Computed values

## A15 V$_{3}$Au in Pm-3n, cubic, As atom occupying a vanadium lattice site ($\mathrm{As_{V}}$), 1 in every 24 substituted
HSE06 hybrid DFT results
D(E) averaged from about 0.4 eV below to about 0.4 eV above E$_{F}$: 0.767 states/eV per atom

## ordered Cd$_{0.25}$Hg$_{0.25}$Zn$_{0.5}$S in P-42m, tetragonal, Al atom occupying a Zn lattice site (AlZn), 1 in every 8 substituted
r2SCAN meta-GGA results
length of lattice vector a: 5.598 angstrom
lattice parameter c: 5.801 angstrom
average distance from the dopant site to its 4 nearest neighbors: 2.285 angstrom
change in cell volume per atom: 1.201 %

## InGaS$_{2}$Se in Cm, monoclinic
DFT (PBEsol) results
lowest Γ-point phonon frequency excluding acoustic modes (imaginary reported as negative): 29.02 1/cm

## ordered PbS$_{0.5}$Se$_{0.5}$ (101) surface in P4/nmm, tetragonal, thickness t = 12.3 Å
DFT-LDA results
theoretical E$_{g}$ (direct): 0.793 eV
expt.: bulk PbS0.5Se0.5 (alloy, Fm-3m): band gap 0.33 eV (300 K)

## RhIn$_{6}$ in P4/mmm, tetragonal, neutral In vacancy (VIn) (site 1 of 3), 28-atom host supercell, Rh-rich regime
DFT (PBEsol) results
E$_{form}$: 0.03 eV

## AgIn2PSe2 in I-4m2
HSE06 hybrid DFT results
theoretical band gap: 0.86 eV

## Mg$_{6}$Si$_{2}$N (111) surface in Fm-3m, cubic, thickness t = 9.8 Å
DFT (PBEsol) results
theoretical band gap: 0.27 eV

## Nb$_{3}$Se$_{4}$ (0001) surface in P6$_{3}$/m, hexagonal, thickness t = 5.1 Å
MS0 results
work function: 4.35 eV

## Pb3Cd3S5Se in P1, neutral S vacancy (site 4 of 5), 24-atom cell
r2SCAN meta-GGA results
theoretical widest gap in the density of states around E$_{F}$: 0.785 eV
theoretical energy gap between occupied and unoccupied states: 0.785 eV

## Ag, Nb on a lattice site (NbAg), 1 in every 27 substituted
HSE06 hybrid DFT results
remark: doubtful
ΔE$_{sub}$: 2.53 eV

## Ba$_{3}$Fe$_{2}$PbO$_{9}$ in P-3m1, trigonal
PBEsol+SOC results
theoretical band gap: 0.00 eV

## MgIn4Ga4 in I4/mmm
DFT-LDA results
remark: doubtful: it includes the strain energy of another functional's geometry
formation enthalpy: 0.03 eV atom⁻¹

## InGa3N2Sb2 in Cm, (010) surface, 3.8 Å film
r2SCAN meta-GGA results
electron affinity χ: 3.17 eV

## W$_{2}$B in I4/mcm, tetragonal, Al atom occupying a W lattice site (AlW), 1 in every 16 substituted
r2SCAN meta-GGA results
length of lattice vector a: 5.559 angstrom
lattice parameter c: 4.732 angstrom
average distance from the dopant site to its 15 nearest neighbors: 2.753 angstrom
change in cell volume per atom: -0.640 %

## CeNiB$_{4}$ in I4/mmm, tetragonal, neutral Ni vacancy (VNi), 24-atom supercell, referenced to the pure elements
r2SCAN meta-GGA results
E$_{form}$: 2.41 eV

## Sc$_{4}$GeO$_{8}$ (100) surface in C2/m, monoclinic, thickness t = 10.1 Å
DFT (PBEsol) results
surface energy: 1.15 J/m²